Calculated properties

α-Ga2O3 [R-3c, no. 167] by DFT-HSE06 -> volume per atom 9.6 Å^3/atom; vs experiment: Ga2O3 (C2/m): volume 10.44 Å³/atom (273 K, diffraction)
cubic perovskite RbBeH3 by DFT-r2SCAN -> volume per atom 10.5 Å^3/atom; vs experiment: RbBeH3 (P21/c): volume 19.37 Å³/atom (diffraction)
LiRuO2 [Pnnm] by DFT-r2SCAN -> volume per atom 8.7 Å^3/atom
ScPtCu [Pmma, no. 51] by DFT-r2SCAN -> volume per atom 16.5 Å^3/atom
Mn2IrAu2 [I4/mmm, no. 139] by DFT-r2SCAN -> volume per atom 15.5 Å^3/atom
Cs11Ni9O20 [P1, no. 1] by DFT-r2SCAN -> volume per atom 22.8 Å^3/atom
Mn11SiO24 [Pmmm] by r2SCAN+U -> volume per atom 9.1 Å^3/atom
Ni2PdBe2 [I4/mmm, no. 139] by DFT-r2SCAN -> volume per atom 10.0 Å^3/atom